Calculated properties

HSE06@PBE gives cinnabar HgTe ((0001) biaxial strain, ε∥ = +2%, ε⊥ = 0) a calculated energy band gap of 1.4 eV. Experiment gives unstrained HgTe (phase not stated) a band gap of 0.0 eV (zero-gap material).
PBE gives rhombohedral LaYLu₂O₆ (R32, rhombohedral) (P = 8 GPa) an a-axis length of 5.861 Å, a lattice parameter c of 14.05 Å, a theoretical density of 8.031 g/cm^3, an average nearest-neighbor distance of 2.176 Å and an average distance from the Lu site to its 6 nearest neighbors of 2.177 Å.
GFN1-xTB (tight binding) gives trigonal TiO₂ (P3₁21, trigonal) a calculated minimum direct energy gap of 3.199 eV. Measurements on TiO2 (anatase, I41/amd) find a smallest direct gap of 3.98 eV (experiment quoted from earlier work).
PBEsol predicts that rhombohedral GaAl₄N₅ (R3m, rhombohedral) has an enthalpy of formation of -1.3 eV/atom.
PBE+D3(BJ) predicts that orthorhombic InB₃N₄ (Imm2, orthorhombic) has an enthalpy of formation of -0.1 eV/atom.
PBE+D3(BJ) gives WMoS3Se (P3m1) (-3% biaxial strain in the (0001) plane) (remark: without LO-TO splitting) a highest optical phonon frequency at Γ of 474 cm⁻¹.
PBE+rVV10L gives orthorhombic RuIr₃Si₈ (Cmmm, orthorhombic) a calculated energy band gap of 0.0 eV.
PBEsol gives MnCoB2P2 (Pm) a DOS within ~0.2 eV of EF of 0.592 states/eV per atom, an electron spin polarization in an energy window around EF of -1.97 % and a max. atomic spin moment ms of 0.562 μB.
HSE06 gives monoclinic Hf₃ZrO₈ (P2/m, monoclinic) (P = 3 GPa) a calculated minimum direct energy gap of 5.400 eV.
PBEsol predicts that orthorhombic BaSrTi₂O₆ (Amm2, orthorhombic) (uniaxial strain ε = -4.5% along [001]) has an E(ε) − E(0) of 20.52 meV/atom and a σ (uniaxial, tension positive) of -12.67 GPa.
WC predicts that trigonal ScInGaN₃ (P3m1, trigonal) ((10-10) biaxial strain, ε = -2.4%) (remark: doubtful) has a hole effective mass (harmonic mean over directions) of 0.668 mₑ.
r²SCAN predicts that hcp Mg has a DOS within ~0.2 eV of EF of 0.334 states/eV per atom, a mean Fermi velocity ⟨vF⟩ of 10.12 10⁵ m/s and a Tm of 1032 K. As measured, it has a melting point of 655 °C.